Computed values

When K$_{2}$PbSnAs$_{2}$(11$\bar{2}$0) surface (P3m1, No. 156) (thickness t = 10.5 Å) is calculated with HSE06, the ionization potential is 3.69 eV.
We ran rVV10 on a 2D sheet of SnHgSe$_{2}$ (R3m, No. 160) (2-layer) (remark: doubtful) and found that its ionization potential is 4.65 eV.
We ran HSE06 on the (001) surface of LaVO4 (I41/a) (5.9 Å film) and found that its ionization potential is 7.85 eV.
When the (100) surface of ZrTaN3 (Pnma) (8.6 Å film) is calculated with r2SCAN, the ionization potential is 5.63 eV.
We ran PBEsol on the (001) surface of MgCd4O5 (I4/m) (4.6 Å film) and found that its ionization potential is 4.99 eV.
When a 2D sheet of ThNI (thorium nitride iodide) (P4/nmm, No. 129) (layer number N = 1) is calculated with rVV10, the ionization potential is 6.04 eV.
We ran HSE06 on InBNP(010) surface (Cm, No. 8) (thickness t = 7.5 Å) and found that its ionization potential is 5.07 eV.
When RbO$_{2}$F$_{2}$(010) surface (C2/m, No. 12) (thickness t = 8.8 Å) is calculated with v2-sregTM, the ionization potential is 6.14 eV.
When MgCd$_{3}$Se$_{3}$Te(11$\bar{2}$0) surface (P3m1, No. 156) (thickness t = 8.7 Å) is calculated with HISS, the ionization potential is 6.42 eV.
When the (11-20) surface of Y2PtTe (R-3m) (6.1 Å film) is calculated with r2SCAN+D3(BJ), the ionization potential is 3.23 eV.
When Mg$_{2}$Cd$_{2}$Se$_{3}$Te(11$\bar{2}$0) surface (R3m, No. 160) (thickness t = 4.3 Å) is calculated with r2SCAN, the ionization potential is 6.23 eV.
Experimentally, CaSnO3 (Pnma) has an ionisation energy of 8.305 eV (film, 12 nm, in situ UPS). When the (10$\bar{1}$1) facet of CaSnO$_{3}$ (calcium tin oxide) (R$\bar{3}$, No. 148) (thickness t = 18.2 Å) is calculated with LDA, the ionization potential is 5.36 eV.
When high-temperature barium metagermanate(100) surface (thickness t = 4.6 Å) is calculated with HSE12, the ionization potential is 7.07 eV.
We ran PBEsol on Sc$_{2}$CS(11$\bar{2}$0) surface (P6$_{3}$/mmc, No. 194) (thickness t = 3.4 Å) and found that its ionization potential is 4.07 eV.
When the (110) surface of Y2Sc2AlN5 (C2/m) (12.1 Å film) is calculated with r2SCAN+rVV10, the ionization potential is 3.08 eV.
When BZrN$_{2}$Cl(100) surface (I$\bar{4}$m2, No. 119) (thickness t = 5.9 Å) is calculated with PBEsol, the ionization potential is 6.03 eV.
When InAlPAs(100) surface (Pmn2$_{1}$, No. 31) (thickness t = 8.2 Å) is calculated with PBEsol, the ionization potential is 5.40 eV.
We ran r2SCAN on the (010) surface of NaGaO2 (Pna21) (7.2 Å film) and found that its ionization potential is 6.05 eV.
When the (110) surface of NaTl2AlF6 (Fm-3m) (8.8 Å film) is calculated with HSEsol+SOC, the ionization potential is 7.54 eV.
When Rb$_{2}$N$_{3}$I(100) surface (P4/mbm, No. 127) (thickness t = 12.4 Å) is calculated with r2SCAN, the ionization potential is 5.53 eV.
We ran HSE06 on Cs$_{2}$VOF$_{5}$(100) surface (I4mm, No. 107) (thickness t = 6.2 Å) and found that its ionization potential is 9.01 eV.
When Ag$_{2}$CdSiS$_{3}$Se(010) surface (Cm, No. 8) (thickness t = 7.8 Å) is calculated with HISS+SOC, the ionization potential is 6.95 eV.
When the (001) facet of GeO$_{2}$ (germanium oxide) (C2/m, No. 12) (thickness t = 10.5 Å) is calculated with r2SCAN+rVV10, the ionization potential is 8.74 eV.
We ran WC on CuPt-ordered InP$_{0.5}$As$_{0.5}$(11$\bar{2}$0) surface (thickness t = 6.3 Å) and found that its ionization potential is 5.00 eV.